[the free ion's multiplets] Ba2NpS6 (space group I-4m2): free f ion's effective moment at 300 K = 3.8 μB
[r²SCAN+rVV10] Mg4As2Se (space group Fd-3m): net moment = 0.00 μB per atom
[DFT-PBE] AcPt2 (space group P6/mmm), wavelength: 633, thickness: 10: least plasma energy over polarisations = 3.60 eV, reflectance at 633 nm = 53 %, plasmonic quality −ε1/ε2 at 633 nm = 0.00, lightness L* = 79, redness a* = -2, yellowness b* = 2
[r²SCAN, for its lowest face] LiIr (space group P-6m2): surface energy = 1.43 J/m², work function = 1.97 eV
[DFT-r2SCAN] FeH6Li2Ni (space group Fm-3m): density = 3.23 g/cm³, energy above competing phases = 112 meV/atom, cohesive energy = 2.79 eV/atom, states at Fermi level = 0.15 per eV per atom
[r²SCAN, from the optical spectrum] breithauptite (nickel antimonide) (space group P63/mmc): plasma energy of the free electrons = 6.43 eV
[r²SCAN+D4] HAsO2 (space group Pca21): volume = 13.6 Å³ per atom
[DFT-r2SCAN] Br4I2Zr3 (space group Cm), temperature: 300, doping: 20: conductivity mass with 10²⁰ electrons per cm³ at 300 K = 0.72 mₑ, complexity factor with 10²⁰ electrons per cm³ at 300 K = 4.5, peak power factor with electrons at 300 K for 10 fs along the best axis = 21.2 μW/(cm K²), conductivity mass with 10²⁰ holes per cm³ at 300 K = 0.67 mₑ, complexity factor with 10²⁰ holes per cm³ at 300 K = 2.8, peak power factor with holes at 300 K for 10 fs along the best axis = 14.3 μW/(cm K²)
[r²SCAN+rVV10] Hg3Li5 (space group P4/mmm): volume = 17.3 Å³ per atom
[r²SCANh] O6Rb2TiU (space group R3m): net moment = 0.00 μB per atom
[DFT-r2SCAN] CuScSi (space group P63mc): density = 4.83 g/cm³, energy above competing phases = -47 meV/atom, cohesive energy = 4.89 eV/atom, states at Fermi level = 0.12 per eV per atom [experiment: CuScSi (TiNiSi type, Pnma): density 4.81 g/cm³ (X-ray density, X-ray diffraction)]
[DFT-r2SCAN] higher manganese silicide Mn4Si7 (remark: the magnetic order is undecided): largest atomic moment = 0.67 μB, magnetisation = 0.00 T
[DFT-r2SCAN] As2BaO8Ti (space group C2/m): calculated Kane energy of the transition across the least direct gap = 0.00 eV
[DFT-r2SCAN] AgBiCl2S (space group Cmcm): volume = 24.3 Å³ per atom [experiment: volume 24.02 Å³/atom (diffraction)]
[DFT-HSE06] HfLu2O6Rb2 (space group Cm): calculated least direct gap = 5.58 eV
[DFT-PBEsol] Sb3Sr (space group Fm-3m): calculated band gap = 0.00 eV
[r²SCAN+rVV10] Cu4K3S4 (space group C2/m): energy of formation = -0.81 eV per atom
[DFT-HSE06] As2CaSn2 (space group P-3m1): energy of formation = -0.53 eV per atom
[DFT-r2SCAN] TaPdAu (space group Pnma): energy of formation = -0.32 eV per atom
[DFT-r2SCAN] HfSb2Zr3 (space group P-4m2): volume = 22.5 Å³ per atom
[DFT-r2SCAN] F10H2Hf3 (space group P-1): net moment = 0.00 μB per atom
[DFT-HSE06] Ag2CaCdCl6 (space group R-3): calculated least direct gap = 4.14 eV
[DFT-r2SCAN] MgPdAs (space group F-43m): least plasma energy over polarisations = 5.93 eV, share of sunlight that a flat surface absorbs = 40 %, plasmonic quality −ε1/ε2 at 633 nm = 1.47, reflectance at 633 nm = 62 %, transmittance of daylight through a film 10 nm thick = 78 %
[r²SCAN, averaged at 300 K] Ba3(BO3)P (space group P63/mmc): mean hole mass = 0.80 mₑ
[DFT-r2SCAN] B2BeK2O5 (space group C2): energy of formation = -2.52 eV per atom
[r²SCAN+rVV10] barium diselenide (BaSe2) (space group I4/mcm): density-of-states mass of the electrons = 1.49 mₑ, electron mass in the lightest direction = 0.36 mₑ, electron mass in the heaviest direction = 1.18 mₑ, electrons' distance to the next band at their edge = 0.85 eV, density-of-states mass of the holes = 0.70 mₑ, hole mass in the lightest direction = 0.39 mₑ
[DFT-r2SCAN] BrCaCdSb (space group P-3m1): mean electron mass = 0.40 electron masses
[DFT-HSE06] BeO4Rb2Si (space group Cmc21): calculated band gap = 6.14 eV
[r²SCAN+rVV10] Cl10Lu6Pt (space group P-1): density = 6.02 g/cm³, energy above competing phases = 60 meV/atom, cohesive energy = 4.93 eV/atom
[an independent-particle absorption spectrum (r²SCAN, shifted to HSE06's gap)] delafossite copper gallium oxide (space group R-3m), gap: HSE06, wavelength: 589, thickness: 500: calculated height of the onset of absorption above the band gap = 2.00 eV, spread of the onset of absorption between polarisations = 0.05 eV, absorption coefficient at 589 nm = 0.00 per μm, limiting solar efficiency of a film 500 nm thick = 0.0 %, refractive index at 589 nm = 2.21, birefringence at 589 nm = 0.274
[DFT-r2SCAN] lanthanum oxyfluoride (LaOF) (space group F-43m): density = 6.09 g/cm³, energy above competing phases = 48 meV/atom, cohesive energy = 6.66 eV/atom [experiment: LaOF (CaF2 type, Fm-3m): density 6 g/cm³ (X-ray density from lattice constants, X-ray diffraction)]
[TASK] SrZnOSe (space group P63mc): calculated excess of the least direct gap over the band gap in TASK = 0.00 eV